DFT results

[PBEsol] wurtzite boron phosphide: volume per atom = 11.5 A^3/atom [experimental value: BP (F-43m): volume 11.68 Å³/atom (diffraction)]
[PBEsol] scandium(III) sulfide (Sc2S3) (C2/m), (010) slab, 16.4 Å film: average nearest-neighbour interatomic distance = 2.503 Å, height difference between the highest and lowest nuclei in the film = 14.60 Å, smallest interatomic separation = 2.427 Å
[LDA] SnGeS4 (P3m1), In_Sn defect, 1 in 4: M_tot per cell = 0.948 μB, largest atomic spin magnetic moment = 0.130 μB
[PW91] Sc3CoC4 (Immm), (100) surface, 8.5 Å film: N(E) within ~0.2 eV of E_F = 0.600 states/eV per atom
[LDA] SnGeCr2Te6, 2D slab: largest atomic spin magnetic moment = 2.701 μB
[PBEsol] HfTiZr2O8 (I-42m), neutral O_i defect, 24-atom cell: largest host-atom relaxation distance = 0.792 Å
[MACE-MPA-0 (machine-learned potential)] L12-ordered CoPd3, neutral Pd_Co defect, 32-atom cell, Co-rich: energy of formation = -0.40 eV
[HSEsol] CuPt-ordered GaAlAs2 (R3m), (11-20) slab, 10.2 Å film: computed band gap E_g = 1.40 eV
[PBEsol] lead chromate (PbCrO4) (Cmmm): length of lattice vector a = 6.675 Å, unit-cell parameter b = 6.721 Å, unit-cell parameter c = 3.134 Å, ρ = 7.634 g/cc, average nearest-neighbour interatomic distance = 1.948 Å, average distance d_avg from Pb to the 6 nearest atoms = 2.160 Å [experimental value: PbCrO4 (crocoite, P21/c): density 6.12 g/cm³]
[LDA] SnBiSbS4 (R3m), 2D slab, 1 layer: cleavage energy E_cl = 0.28 J m-2
[RPBE] rock-salt TiN (Fm-3m), (001) surface, 6.4 Å film (remark: doubtful: it includes the strain energy of another functional's geometry): surface energy per unit area = 1.11 J m-2
[PBEsol] Ti2Pt2SiGe (P-4m2): ρ = 9.583 g/cc, average nearest-neighbour interatomic distance = 2.538 Å, average distance d_avg from Ge to the 4 nearest atoms = 2.570 Å, average distance d_avg from Si to the 4 nearest atoms = 2.522 Å
[r2SCAN] HfTiSi2 (P21/m), under +3% of biaxial strain in the (100) plane (on the ordered crystal's own axes): N(E) within ~0.4 eV of E_F = 0.366 states/eV per atom
[r2SCAN] Na6O2BrCl (Fm-3m), I_Br defect, 1 in 4: length of lattice vector a = 9.025 Å, average nearest-neighbor distance at the 12-coordinate dopant site = 3.234 Å, lattice volume change on a per-atom basis = 1.129 %
[r2SCAN] TiSi2, (001) film, about 8 Å thick: vacuum work function = 3.72 eV
[WC] MoGeSi (I4mm), (110) slab, 9.1 Å film: vacuum work function = 4.30 eV
[HSE06] CdHgZnSe3 (P3m1), (11-20) slab, 8.6 Å film: ionisation energy = 6.18 eV
[PBE] tungsten disulfide (WS2) (P6_3/mmc), Fe_W defect, 1 in 8: M_tot per cell = 2 μB, largest atomic spin magnetic moment = 1.903 μB
[PBE0@PBE] Pb5Se3Te2 (C2/m), (100) slab, 6.4 Å film: ionisation energy = 5.44 eV
[r2SCAN+rVV10] W2S3Se (Cm), 2D slab, 5 layers (remark: doubtful: it includes the strain energy of another functional's geometry): cleavage energy E_cl = 0.38 J m-2
[optB86b-vdW] Bi6Sb2SeSTe10 (P1) (remark: doubtful: it includes the strain energy of another functional's geometry): energy relative to the composition-weighted average of Bi3SbSeTe5 and Bi3SbSTe5 in their Cm forms = 0.049 meV per atom
[optB86b-vdW] ferroelectric orthorhombic hafnia, (100) slab, 10.4 Å film: ionisation energy = 7.33 eV
[r2SCAN] ZrTe2 (P-3m1): N(E) within ~0.2 eV of E_F = 0.280 states/eV per atom, mean carrier speed at the Fermi energy = 5.207 10⁵ m/s
[PBE+D3(BJ)] Cs3BrI2 (Cmmm), (100) surface, 15.7 Å film: ionisation energy = 4.55 eV